DFT results

Pb2S3TeZn2 (P3m1) | r²SCAN | formation energy: -0.57 eV/atom
Ge3Sb4 (Fd-3m) | rev-vdW-DF2 | formation energy: 0.30 eV/atom
Mg-Sr compound Mg2Sr (I41/amd) | WC | density of states within about 0.4 eV of the Fermi level: 0.756 states/eV per atom
Pb2AlTaO6 (R-3) | r²SCAN | mean electron effective mass: 0.28 m_e
PSbSc2 (P63/mmc) | DFT-LDA | volume: 20.6 Å³/atom
SrMgAg5 (I-4m2), +1.5% uniaxial strain along [001], other dimensions held | mBEEF | density of states within about 0.2 eV of the Fermi level: 0.368 states/eV per atom
As2Ca4ClI (R-3m) | mBEEF | mean electron effective mass: 0.52 m_e
Nb2Zn (P4/nmm) | GGA-PBEsol | bulk modulus: 149 GPa
F3O3Rb3W (R3) | r²SCAN | calculated band gap: 5.02 eV
potassium indium molybdenum oxide (KInMo2O8) (P-3m1) | SevenNet-0 (machine-learned potential) | volume: 19.2 Å³/atom; vs experiment: KInMo2O8 (Pnma): volume 15.81 Å³/atom (diffraction)
GeTe (P3m1) | HSE (remark: doubtful) | calculated smallest direct gap: 1.604 eV
CsRb3Se2 (P-4m2) | N12 | highest zone-centre vibration of the computed cell: 102.4 cm⁻¹
BiSCl (P3m1) | HSE06+D3(BJ) | volume: 26.8 Å³/atom; vs experiment: BiSCl (Pnma): volume 25.33 Å³/atom (diffraction)
Hg2STe (R3m) | AM05 | density of states within about 0.2 eV of the Fermi level: 0.044 states/eV per atom
AlAsIn4P4 (I-4m2) | GGA-PBEsol | lowest optical phonon at the zone centre (negative if imaginary): 46.48 cm⁻¹
Ca-Y-Rh compound CaYRh4 (F-43m) | GGA-PBEsol | bulk modulus: 158 GPa